Computed values

## ordered Ga0.5Al0.5N (P3m1), ordered P3m1 structure with 50% unlike-atom pairs
MACE-MPA-0 (machine-learned potential) results
average volume per atom: 11.2 Å^3/atom

## Mg3Zn5O8 (P3m1), P3m1 order with 38% unlike pairs
rigid-ion Morse (force field) results
average volume per atom: 11.8 Å^3/atom

## TaWPt2Te8 (P2/m)
AM05 results
average volume per atom: 26.5 Å^3/atom

## Cl6CsLi4Rb (C2/m), +0.5% (001) biaxial strain
GGA-PBE results
average volume per atom: 24.7 Å^3/atom

## WMo3S8 (Pmm2), -1% biaxial strain in the (010) plane
rev-vdW-DF2 results
average volume per atom: 17.7 Å^3/atom

## CGeSi6 (Cm)
PET-OMat-S (machine-learned potential) results
average volume per atom: 17.9 Å^3/atom

## B3O6Y (Ibam), +2.4% (100) biaxial strain
PET-OMat-S (machine-learned potential) results
average volume per atom: 10.3 Å^3/atom

## ErMg (Pm-3m)
GGA-PBEsol results
average volume per atom: 27.3 Å^3/atom
expt.: volume 26.54 Å³/atom (diffraction)

## Bi2Pt2SrZr (R3m), +0.75% (0001) biaxial strain
GGA-PBE results
average volume per atom: 27.0 Å^3/atom

## LaTiAl2O6 (P4/mmm)
GGA-PBE results
average volume per atom: 10.3 Å^3/atom

## GeSi5 (P3m1)
PET-MAD-S 1.6 (machine-learned potential) results
average volume per atom: 20.6 Å^3/atom

## Al (Fm-3m)
PW91 results
average volume per atom: 16.6 Å^3/atom
expt.: volume 16.41 Å³/atom (diffraction)

## phosgenite-type Br2CO3Pb2, pressurized to 5 GPa
PET-MAD-S 1.6 (machine-learned potential) results
average volume per atom: 18.2 Å^3/atom
expt.: Br2CO3Pb2 (P4/mbm) at ambient pressure: volume 19.67 Å³/atom (diffraction)

## ordered Si0.5Sn0.5 (R3m)
GGA-PBE results
average volume per atom: 27.8 Å^3/atom

## L12 Co3Pt, pressurized to 20 GPa
EAM (force field) results
average volume per atom: 10.9 Å^3/atom

## ErFH (F-43m), pressurized to 12 GPa
MACE-MPA-0 (machine-learned potential) results
average volume per atom: 11.2 Å^3/atom